DFT results

orthorhombic AgCNS was studied in DFT-HSE06, where its calculated band gap equals 3.6 eV. In the lab, AgCNS (C2/c) shows a band gap of 3.4 eV (powder, nanostructure, diffuse reflectance).
ordered Cu3Si0.5Ge0.5 in Pmm2 (-3% strain along [100], no Poisson relaxation) was studied in rSCAN, where its calculated band gap equals 0.0 eV.
VGe2 in Pnma was studied in SOGGA, where its calculated band gap equals 0.0 eV.
C31H16Br2N9 in P-1 (at 3 GPa) was studied in B1WC, where its calculated band gap equals 0.5 eV.